DFT results

Task: estimate the DFT (r2SCAN) result for MgS (No. 194).
Answer: volume 18.0 Å³ per atom
As measured, MgS (Fm-3m) has a volume of 17.61 Å³/atom (diffraction).

Q: What does DFT (r2SCAN) give for MgC2 (No. 136)?
A: The density-of-states mass of the electrons is 0.51 mₑ, the density-of-states mass of the holes is 3.73 mₑ, the electrons' least distance to the next band, among the states near their edge is 2.53 eV, the electron mass in the lightest direction is 0.33 mₑ, the electron mass in the heaviest direction is 1.29 mₑ and the distance from the electrons' edge to the other spin's is 0.00 eV.

Q: What does hybrid DFT (HSE06) give for CsMgHfF7 (No. 63)?
A: The calculated least direct gap is 9.11 eV.

Q: What does r²SCAN+rVV10 give for MoZn4In7Sn4Sb15Br (P1) (remark: the magnetic order is undecided)?
A: The largest atomic moment is 2.12 μB, the magnetisation is 0.03 T and the lead of parallel spins over the best other order is 0.0 meV per magnetic atom.

Task: estimate the DFT (r2SCAN) result for GaZrF7 (Cmme).
Answer: formation energy -3.51 eV per atom

Task: estimate the DFT (r2SCAN) result for NdBN2(0001) surface (No. 167).
Answer: surface energy 1.43 J/m²

Q: What does r²SCAN+rVV10 give for Sn3I4Br2 (Fdd2)?
A: The density is 4.79 g/cm³, the energy above competing phases is 44 meV/atom and the cohesive energy is 2.72 eV/atom.

Q: What does DD-RSH-CAM with spin-orbit coupling give for AgMg2InO4 (P-3m1)?
A: The calculated band gap is 3.96 eV.

Q: What does DFT (r2SCAN) give for CaAs2O6(11-22) surface (No. 162)?
A: The surface energy is 0.95 J/m².

Q: What does DFT (r2SCAN) give for Zr4Co7Ga (R-3m)?
A: The density is 8.22 g/cm³, the energy above competing phases is 53 meV/atom, the cohesive energy is 5.16 eV/atom and the states at Fermi level is 0.68 per eV per atom.

Q: What does DFT (r2SCAN) give for BaBi2S4(001) surface (No. 62)?
A: The surface energy is 0.46 J/m².

Q: What does DFT (r2SCAN) give for LaIr2Ga3 (No. 63)?
A: The bulk modulus is 135 GPa.

Task: estimate the DFT (r2SCAN) result for Rb7Bi4Hf3TaO18 (No. 6).
Answer: share of the equilibrium shape on its main form of face 66 %

Task: estimate the DFT (r2SCAN) result for a neutral O vacancy defect (VO) in Sr2HfZrO6 (No. 14) (O-rich).
Answer: formation energy 7.13 eV

Q: What does r²SCAN+U give for WMoO6 (No. 14)?
A: The bulk modulus is 40 GPa.

Task: estimate the r²SCAN+rVV10 result for PbLaS(111) surface (No. 59).
Answer: surface energy 0.74 J/m²

Q: What does DFT (r2SCAN) give for the (0001) surface of CrSi2-type WAl2 (P6222)?
A: The surface energy is 1.99 J/m².

Q: What does DFT (r2SCAN) give for Mg9S8Cl14 (P-1)?
A: The formation energy is -1.61 eV per atom.

Q: What does hybrid DFT (HSE06) give for ZnTiMoO6 (No. 60)?
A: The calculated least direct gap is 3.82 eV, the calculated band gap with spin-orbit coupling is 3.74 eV, the density is 5.27 g/cm³ and the energy above competing phases is 68 meV/atom.

Task: estimate the the study of adsorption in HSE06+D4 (starting from r²SCAN's structures) result for NiPS(100) surface (No. 198).
Answer: adsorption energy of Cl by HSE06+D4 -0.79 eV, adsorption energy of OH by HSE06+D4 -0.67 eV and adsorption energy of Cl less that of OH by HSE06+D4 -0.12 eV

Q: What does DFT (r2SCAN) give for ScVFe2 (No. 225)?
A: The volume is 14.4 Å³ per atom.

Q: What does hybrid DFT (HSE06) give for K2Ge2O5 (No. 14)?
A: The magnetic moment is 0.00 μB per atom.

Q: What does DFT (r2SCAN) give for BiW2Se3SBr2Cl (P1)?
A: The volume is 26.5 Å³ per atom.

Task: estimate the hybrid DFT (HSE06) result for Ba3SiO5 (No. 140).
Answer: magnetic moment 0.00 μB per atom